Calculated properties

In experiments on MgSiN2 (Pna21), the smallest direct gap is 6.35 eV (film, optical transmittance). When orthorhombic magnesium silicon nitride (ε_[010] = +2.4%, uniaxial) is calculated with r2SCAN meta-GGA, the theoretical smallest direct gap is 5.103 eV.
When ordered Sn₀.₅Si₀.₅O₂ [#14] (4 GPa) is calculated with HSE06@PBE, the theoretical smallest direct gap is 4.167 eV.
In experiments on KIO3 (P1), the optical gap is 4.02 eV (single crystal, 298 K, optical absorption edge). We ran HSE06@PBE on KIO₃ (potassium iodate) [#1] and found that its theoretical smallest direct gap is 4.008 eV.
In experiments on HgTe (F-43m), the band gap is 0.0 eV (300 K). We ran PBE0@PBE on HgTe (mercury(II) telluride) [#154] and found that its theoretical smallest direct gap is 1.877 eV.
We ran HSE06@PBE on SnHfS₂Se₂ [#156] ((0001) biaxial strain, ε = -1%) and found that its theoretical smallest direct gap is 1.710 eV.
When Zn₅MgSe₆ [#156] ((101̄0) biaxial strain, ε = -0.8%) is calculated with HSE06@PBE, the theoretical smallest direct gap is 2.659 eV.
When Zr₃GeO₈ [#47] is calculated with r2SCAN meta-GGA, the theoretical smallest direct gap is 1.931 eV.
We ran GW (G0W0 from PBE) on CdZnF4 [Cmmm] and found that its theoretical smallest direct gap is 6.109 eV.
When ScN (rock-salt, Fm-3m) is measured, the smallest direct gap is 2.1 eV. We ran GGA-PBEsol on h-ScN [P63/mmc] (started as wurtzite) and found that its theoretical smallest direct gap is 1.056 eV.
When Zn₃HgSe₂Te₂ [#25] (ε_[100] = +1.5%, uniaxial) is calculated with PBE0@PBE, the theoretical smallest direct gap is 1.966 eV.
When PbSi2C3 [P63mc] is calculated with HSE06@PBE, the theoretical smallest direct gap is 2.032 eV.
We ran GGA-PBE on Mg₄GeSiO₈ [#82] and found that its theoretical smallest direct gap is 3.601 eV.
We ran DFT-LDA on Y6InGaN8 [C2/m] (+0.8% uniaxial strain along [010]) and found that its theoretical smallest direct gap is 0.821 eV.
Experiment gives Mg0.25Zn0.75O (alloy, P63mc) a band gap of 3.83 eV (film, optical absorption). We ran PBE0@PBE on ordered Mg₀.₂₅Zn₀.₇₅O [#156] ((112̄0) biaxial strain, ε = +2.4%) and found that its theoretical smallest direct gap is 3.561 eV.
When Cu₂CsI₃ [#63] is calculated with HSE06 hybrid DFT, the theoretical smallest direct gap is 3.270 eV.
We ran GW (G0W0 from PBE) on FeMgCaH₆ [#216] ((110) biaxial strain, ε = +1.5%) and found that its theoretical smallest direct gap is 2.606 eV.
When Ti0.5Zr0.5O2 (alloy, Pbcn) at ambient pressure is measured, the band gap is 3.65 eV (diffuse reflectance at room temperature). When ordered Ti₀.₅Zr₀.₅O₂ [#115] (3 GPa) is calculated with GW (G0W0 from PBEsol), the theoretical smallest direct gap is 4.098 eV.
We ran HSE06@PBE on ordered Zr₀.₅Hf₀.₅O₂ [#123] (15 GPa) and found that its theoretical smallest direct gap is 5.481 eV.
We ran r2SCAN meta-GGA on MoW₂O₉ [#164] (ε_[0001] = +3%, uniaxial) and found that its theoretical smallest direct gap is 0.809 eV.
Experimentally, unstrained SiC (3C, F-43m) has a smallest direct gap of 6.0 eV (298 K). We ran HSE06@PBE on 14H-SiC [P3m1] (+1.6% uniaxial strain along [11-20]) and found that its theoretical smallest direct gap is 3.919 eV.
We ran PBE0@PBE on ordered Sn₀.₅Ge₀.₅O₂ [#65] ((001) biaxial strain, ε = +1%) and found that its theoretical smallest direct gap is 3.377 eV.
When ordered Ge₀.₂Si₀.₈C [#119] (lattice parameters set to SnSi₄C₅ values) is calculated with DFT-LDA, the theoretical smallest direct gap is 1.560 eV.
Experimentally, GaTe0.5Se0.5 (alloy, monoclinic, C2/m) has a band gap of 1.8 eV (nanostructure, photoluminescence). When Ga2TeSe [P3m1] is calculated with DFT-LDA, the theoretical smallest direct gap is 0.272 eV.
When GeSi₂ [#119] (ε_[001] = -1%, uniaxial) is calculated with GW (G0W0 from PBE), the theoretical smallest direct gap is 0.946 eV.
We ran HSE06@PBE on NaYGe2O6 [P4/mmm] and found that its theoretical smallest direct gap is 3.685 eV.
We ran HSE06@PBE on zircon-type ZrSiO₄ ((100) biaxial strain, ε = +0.5%) and found that its theoretical smallest direct gap is 7.123 eV.
When ordered CdSe₀.₅Te₀.₅ [#156] is calculated with GW (G0W0 from PBEsol), the theoretical smallest direct gap is 0.771 eV.
When Al2NP [Cm] is calculated with DFT-LDA, the theoretical smallest direct gap is 0.571 eV.
In the lab, BN (hexagonal (h-BN), P63/mmc) shows a smallest direct gap of 6.4 eV (film, 300 K, photocurrent spectroscopy). We ran DFT-LDA on BN [Fmm2] (-1% uniaxial strain along [001]) and found that its theoretical smallest direct gap is 4.419 eV.
We ran GW (G0W0 from PBE) on monoclinic NaOH [P21/m] and found that its theoretical smallest direct gap is 5.930 eV.
We ran DFT-LDA on Ge₂ZrTiO₆ [#107] and found that its theoretical smallest direct gap is 2.577 eV.
When Ca2SbBr [P-6m2] is calculated with GGA-PBE, the theoretical smallest direct gap is 1.364 eV.